Calculated properties

Q: What does PBEsol+D3(BJ) give for CaBiTeSeBr in No. 12 (remark: doubtful: it includes the strain energy of another functional's geometry)?
A: The formation energy is -1.1 eV/atom.

Q: What does PBEsol give for a titanium dopant on a molybdenum site (site 3 of 4) in Nb3Mo13 in No. 221 (1 of 26 replaced) (remark: doubtful)?
A: The substitution energy is -0.4 eV.

Q: What does HSE06 give for Pt substituting for Pd (site 1 of 3) in Pd4NiCuSn2 in Pmmm (12.5% Pt)?
A: The density of states within about 0.4 eV of the Fermi level is 0.283 states/eV per atom.

Q: What does PBEsol give for a (10-10)-oriented FeCoNi2 surface in No. 164 (4.3 Å thick)?
A: The mean distance to the nearest neighbour is 2.381 Å, the distance between the film's outermost nuclei is 2.990 Å and the shortest distance between two atoms is 2.316 Å.

Q: What does r2SCAN give for a silver dopant on an iridium site (8-fold site) in Hf4Ir3Cu in No. 139 (1 of 12 replaced)?
A: The lattice constant a is 4.639 Å, the lattice constant c is 13.04 Å, the mean distance from the doped site to its 8 nearest neighbours is 2.875 Å and the change in volume per atom is 0.745 %.

Q: What does r2SCAN give for MgHfO3 in R-3?
A: The formation energy is -3.5 eV/atom.

Task: estimate the optPBE-vdW result for Mg2GaSbN4 in Pmc21.
Answer: calculated band gap 0.7 eV

Task: estimate the HSE06 result for a (010)-oriented Ag2Cr2SiS6 surface in No. 12 (5.1 Å thick) (remark: not the ground state).
Answer: ionization potential 5.3 eV

Q: What does r2SCAN give for Se substituting for S in Cd4STe3 in Amm2 (1 in 4)?
A: The calculated widest gap near the Fermi level is 0.722 eV and the calculated gap between filled and empty levels is 0.722 eV.

Task: estimate the vdW-DF result for K4Li3AgSe4 in No. 121.
Answer: formation energy -1.3 eV/atom

Task: estimate the PBEsol+DMFT result for CsCr5Se8 in No. 12.
Answer: largest lasting moment of a d shell in the paramagnet 3.212 μB and largest instantaneous moment of a d shell 3.422 μB

Task: estimate the r2SCAN result for a copper dopant on a hafnium site in cotunnite hafnia (1 of 16 replaced) (remark: doubtful).
Answer: lattice constant a 5.563 Å, lattice constant b 3.291 Å, lattice constant c 6.470 Å, mean distance from the doped site to its 9 nearest neighbours 2.340 Å and change in volume per atom -0.343 %

Task: estimate the r2SCAN result for the (010) surface of CsVSSe2 in P-1 (19.7 Å film).
Answer: magnetic moment 0.3 μB/atom

Q: What does PBEsol give for a (110)-oriented K3NbSe2Te2 surface in No. 42 (20.2 Å thick)?
A: The ionization potential is 5.2 eV.

Q: What does PBEsol give for Ni2Cu3Al5 in No. 8?
A: The density of states within about 0.4 eV of the Fermi level is 0.293 states/eV per atom.

Q: What does r2SCAN+rVV10 give for a neutral magnesium antisite on the indium site in SrMg2InGe in No. 107 (25-atom supercell)?
A: The density of states within about 0.4 eV of the Fermi level is 0.245 states/eV per atom.

Q: What does PBEsol give for CdPbAsP in No. 9?
A: The bulk modulus is 53 GPa.

Q: What does LDA give for a zirconium dopant on a tantalum site (site 1 of 2) in 6R-tantalum diselenide (1 of 8 replaced) (remark: doubtful: the cells may differ in a second way, such as a distortion that only some of them made, so their differences needn't come from the stated change)?
A: The density of states within about 0.4 eV of the Fermi level is 0.501 states/eV per atom.

Q: What does r2SCAN give for a neutral missing strontium atom in SrAgIn2Sn in No. 107 (25-atom supercell)?
A: The mean outward shift of the defect site's first shell of neighbours is -0.017 Å and the largest shift of a host atom is 0.058 Å.

Q: What does PBEsol give for Na5HCl4 in No. 166?
A: The elastic constant C13 is 15.87 GPa, the elastic constant C33 is 41.36 GPa, the elastic constant C44 is 16.86 GPa, the Poisson's ratio (Hill average) is 0.264, the longitudinal speed of sound in a polycrystal is 4.539 km/s and the transverse speed of sound in a polycrystal is 2.570 km/s.

Task: estimate the PBEsol result for the (001) surface of LiScF4 in I41/a (7.5 Å film).
Answer: calculated smallest direct gap 6.191 eV

Task: estimate the r2SCAN result for neutral interstitial gallium in Mg2PdGa8 in No. 123 (33-atom supercell).
Answer: density of states within about 0.4 eV of the Fermi level 0.335 states/eV per atom

Q: What does r2SCAN+rVV10 give for a lead dopant on a germanium site in Ag2CdGeS4 in No. 33 (1 of 4 replaced)?
A: The calculated widest gap near the Fermi level is 0.696 eV and the calculated gap between filled and empty levels is 0.696 eV.
Experimentally, undoped Ag2CdGeS4 (Pna21) has a band gap of 2.32 eV (UV/vis/NIR diffuse reflectance).

Task: estimate the r2SCAN result for a (110)-oriented CaSc4Ga5 surface in No. 123 (4.8 Å thick).
Answer: surface energy 1.1 J/m2